First-principles data

## LuAsO3 in R3m
MACE-MPA-0 (machine-learned potential) results
C44: 24.35 GPa
Hill-averaged Poisson ratio: 0.337
polycrystalline longitudinal sound velocity: 4.431 km/s
polycrystalline shear wave velocity: 2.197 km/s
Debye temperature ΘD from the average sound velocity: 287.8 K

## SiSb4Se7 in P-3m1
rev-vdW-DF2 results
C44: 29.76 GPa
Hill-averaged Poisson ratio: 0.229

## CoRu2Ni3Si6 in P4mm
MACE-MPA-0 (machine-learned potential) results
C44: 102.3 GPa
Hill-averaged Poisson ratio: 0.324

## AgTl5 in P4/mmm
PET-OMAD-S (machine-learned potential) results
C44: 10.19 GPa
Hill-averaged Poisson ratio: 0.415
polycrystalline longitudinal sound velocity: 1.998 km/s
polycrystalline shear wave velocity: 0.760 km/s
Debye temperature ΘD from the average sound velocity: 86.44 K

## LiAg2SbSe4 in I-4
PET-MAD-S 1.6 (machine-learned potential) results
C44: 14.86 GPa
Hill-averaged Poisson ratio: 0.368
polycrystalline longitudinal sound velocity: 3.171 km/s
polycrystalline shear wave velocity: 1.450 km/s
Debye temperature ΘD from the average sound velocity: 162.9 K

## Pb2CdSnSe4 in R-3m
SevenNet-l3i5 (machine-learned potential) results
C44: 26.97 GPa
Hill-averaged Poisson ratio: 0.331
polycrystalline longitudinal sound velocity: 3.293 km/s
polycrystalline shear wave velocity: 1.655 km/s
Debye temperature ΘD from the average sound velocity: 182.5 K

## titanium diboride in P6/mmm, at the lattice parameters of CrB2
PET-OMat-S (machine-learned potential) results
C44: 374.6 GPa
Hill-averaged Poisson ratio: 0.166
polycrystalline longitudinal sound velocity: 12.88 km/s
polycrystalline shear wave velocity: 8.149 km/s
Debye temperature ΘD from the average sound velocity: 1360 K
expt.: unstrained TiB2 (P6/mmm): C44 263.2 GPa (single crystal, 300 K, rectangular parallelepiped resonance), Poisson's ratio 0.11 (298 K), longitudinal speed of sound 10930 m/s (ceramic, about 1% porous, ultrasonic), transverse speed of sound 7.31 km/s (typical polycrystalline ceramic, density 4.48 g/cm3), Debye temperature 1024 K

## CdNbPt2 in P4/mmm
PET-OMAD-S (machine-learned potential) results
C44: 73.94 GPa
Hill-averaged Poisson ratio: 0.335
polycrystalline longitudinal sound velocity: 4.028 km/s
polycrystalline shear wave velocity: 2.006 km/s
Debye temperature ΘD from the average sound velocity: 263.8 K

## Mg5Hf3 in I4/mmm
MACE-MPA-0 (machine-learned potential) results
C44: 62.06 GPa
Hill-averaged Poisson ratio: 0.292

## ordered Na0.5Li0.5VS2 in P-3m1
PET-OMAD-S (machine-learned potential) results
C44: 46.70 GPa
Hill-averaged Poisson ratio: 0.234
polycrystalline longitudinal sound velocity: 6.543 km/s
polycrystalline shear wave velocity: 3.855 km/s
Debye temperature ΘD from the average sound velocity: 516.3 K

## K4Na2PBi in P-6m2
PET-MAD-S 1.6 (machine-learned potential) results
C44: 9.34 GPa
Hill-averaged Poisson ratio: 0.233
polycrystalline longitudinal sound velocity: 3.260 km/s
polycrystalline shear wave velocity: 1.923 km/s
Debye temperature ΘD from the average sound velocity: 194.1 K

## Ta8In in I4/mmm
PET-OMat-S (machine-learned potential) results
remark: doubtful: the cell is unstable against strain in DFT
C44: 85.48 GPa
Hill-averaged Poisson ratio: 0.349
polycrystalline longitudinal sound velocity: 3.972 km/s
polycrystalline shear wave velocity: 1.912 km/s
Debye temperature ΘD from the average sound velocity: 241.1 K

## Co2Cu4Al9 in P-3m1
SevenNet-0 (machine-learned potential) results
C44: 31.74 GPa
Hill-averaged Poisson ratio: 0.370
polycrystalline longitudinal sound velocity: 5.884 km/s
polycrystalline shear wave velocity: 2.669 km/s
Debye temperature ΘD from the average sound velocity: 368.6 K

## Al5NPAs3 in R3m
PET-MAD-S 1.6 (machine-learned potential) results
C44: 38.62 GPa
Hill-averaged Poisson ratio: 0.371
estimated Vickers hardness (empirical correlation): 3.561 GPa

## Ni3ZnO7 in R-3
PET-MAD-S 1.6 (machine-learned potential) results
C44: 16.06 GPa
Hill-averaged Poisson ratio: 0.315

## Ta3Ru3Cu4 in P3m1
MACE-MPA-0 (machine-learned potential) results
C44: 40.83 GPa
Hill-averaged Poisson ratio: 0.362
polycrystalline longitudinal sound velocity: 4.351 km/s
polycrystalline shear wave velocity: 2.024 km/s
Debye temperature ΘD from the average sound velocity: 277.8 K